Simulation summary

## RhCo in P-6m2, -1% biaxial strain in the (0001) plane
PBEsol results
magnetic moment: 1.22 μB/atom

## CaMgPt3O8 in R3m
SevenNet-0 (machine-learned potential) results
elastic constant C44: 19.96 GPa
Poisson's ratio (Hill average): 0.373
longitudinal speed of sound in a polycrystal: 4.578 km/s
transverse speed of sound in a polycrystal: 2.063 km/s
elastic Debye temperature: 294.8 K

## MgSnN2 in P3m1, in the MgGeN2 lattice
PET-OMat-S (machine-learned potential) results
remark: without LO-TO splitting
highest zone-center phonon: 736 cm-1

## Hf2ZrTi2N5 in Imm2, -0.8% (100) biaxial strain
r2SCAN results
volume: 10.8 Å³/atom

## Fe2CoNi5 in Pmmm
MEAM (force field) results
volume: 11.2 Å³/atom

## PdS2 in Pa-3, in the PdSe2 lattice
PBE results
density of states within about 0.4 eV of the Fermi level: 0.623 states/eV per atom

## Sr2TiPbO6 in P4/mmm
PBEsol results
remark: doubtful
hole mass (harmonic mean over directions): 1.189 m_e

## zinc-blende GaAs in F-43m
GW (G₀W₀@PBE) results
computed band gap: 0.62 eV
expt.: band gap 1.42 eV (sphalerite, 298 K)

## mawbyite (H2PbFe2As2O10), -3% (100) biaxial strain
PET-OMat-S (machine-learned potential) results
volume: 11.6 Å³/atom
expt.: unstrained H2PbFe2As2O10 (C2/m): volume 11.50 Å³/atom (diffraction)

## Sc2Co2N3Cl3 in P-6m2
revPBE results
remark: not the ground state
computed band gap: 0.00 eV

## TiSiO4 in P-6m2, uniaxial strain ε = +3% along [1-100]
r2SCAN results
computed band gap: 4.26 eV

## KCeTiO4 in P4/nmm
MACE-MPA-0 (machine-learned potential) results
bulk modulus: 84 GPa